HSEsol run on HfZrS4 (P-3m1), +1.6% biaxial strain in the (0001) plane, other dimensions held finished: calculated minimum vertical band gap = 2.173 eV
DFT (LDA) run on Hf3ZrO8 (Pmm2) finished: calculated minimum vertical band gap = 4.410 eV
HSE06+D3(BJ)-ATM run on Mg4As2Te (P-6m2) finished: calculated minimum vertical band gap = 1.617 eV
GW (G0W0@PBE) run on tetragonal SnPbO2 (P4mm) finished: calculated minimum vertical band gap = 2.323 eV
GW (G0W0@PBE) run on zinc-blende ZnSe (F-43m) finished: calculated minimum vertical band gap = 2.124 eV; vs experiment: band gap 2.58 eV (sphalerite, at Γ)
PBE0@PBE run on akimotoite (MgSiO3) (R-3) finished: calculated minimum vertical band gap = 8.701 eV; vs experiment: MgSiO3 (enstatite, Pbca): band gap 8.8 eV (300 K, normal-incidence specular reflectance)
HSE06@PBE run on trigonal ordered Al0.75Ga0.25N (P3m1), under +3% shear between [1-100] and [0001] finished: calculated minimum vertical band gap = 4.430 eV; vs experiment: Al0.75Ga0.25N (alloy, wurtzite, P63mc): band gap 5.25 eV (film, 300 K, deep-UV photoluminescence)
r²SCANh run on 1T-SnSe2 (P-3m1) finished: calculated minimum vertical band gap = 1.719 eV; vs experiment: smallest direct gap 1.62 eV (CdI2 type (C6), direct transition, optical absorption)